crystal & symmetry & case & observed & theory & atomic volume [A^3/atom] \\
\hline
tetragonal KAcPb2Se4 & I4/mmm & - & - & r2SCAN+SOC & 31.2 \\
Ti2Pt3 & C2/m & - & - & EAM (force field) & 15.8 \\
orthorhombic SrCaMgPAs & Cmc21 & at 0.5 GPa & - & DFT (LDA) & 24.1 \\
TiP-type zirconium monoarsenide & - & - & volume 20.16 Å³/atom (diffraction) & optPBE-vdW & 20.9 \\
monoclinic V4Ni & C2/m & biaxial ε_∥ = +1.5%, (001) plane & - & DFT-PBEsol & 12.5 \\
trigonal Sn2NbS3Se3 & P3m1 & at 2 GPa & - & rVV10 & 22.8 \\
HgCu4 & I4/m & +1% uniaxial strain along [110] & - & DFT-PBEsol & 13.1 \\
orthorhombic Zr3NiO & Cmcm & biaxial ε_∥ = +1.5%, (010) plane & - & r2SCAN+rVV10 & 16.2 \\
monoclinic ordered Cd0.4Hg0.6S0.2Se0.2Te0.6 & Cm & - & - & HISS & 31.3 \\
tetragonal ordered Ta1.5Nb0.5W & P4/mmm & - & - & SG4 & 16.9 \\
orthorhombic WAlO4 & Cmmm & - & WAlO4 (C2/m): volume 9.78 Å³/atom (diffraction) & DFT-r2SCAN & 9.9 \\
orthorhombic Sr2Ag2AsPO8 & Amm2 & -2% uniaxial strain parallel to [010] & - & DFT-PBEsol & 14.3 \\
OsPdP & F-43m & - & - & r2SCAN-L & 14.7 \\
calcite calcium carbonate & R-3c & at 2.5 GPa & CaCO3 (R-3c) at ambient pressure: volume 12.22 Å³/atom (diffraction) & SevenNet-0+D3(BJ) (machine-learned potential) & 12.0 \\
cubic ZnSn2 & Fm-3m & - & - & AM05 & 24.8 \\
TiS & I41md & - & TiS (R-3m): volume 14.86 Å³/atom (diffraction) & DFT-PBEsol & 14.3 \\
Si4C3Ge & P-43m & - & - & DFT-PBEsol & 12.6 \\
monoclinic ordered CaSn0.5Ge0.5Se2 & P2/m & biaxial ε_∥ = -2.25%, (001) plane & - & DFT-HSE06 & 25.3 \\
tetragonal KInF2Cl2 & P4/mmm & - & - & TM & 23.6 \\
Bi2O2BrI & P4mm & - & - & rev-vdW-DF2 & 23.0 \\
orthorhombic MnPtNi4 & Cmmm & - & - & HSE12s & 13.5 \\
L12 Ni3Co & Pm-3m & - & - & DFT-PBEsol & 10.4 \\
rhombohedral InGa2BP4 & R3m & biaxial ε_∥ = -0.5%, (0001) plane & - & DFT-HSE06 & 19.2 \\
rhombohedral Y2VPt3 & R-3m & - & - & DFT-PBEsol & 18.0 \\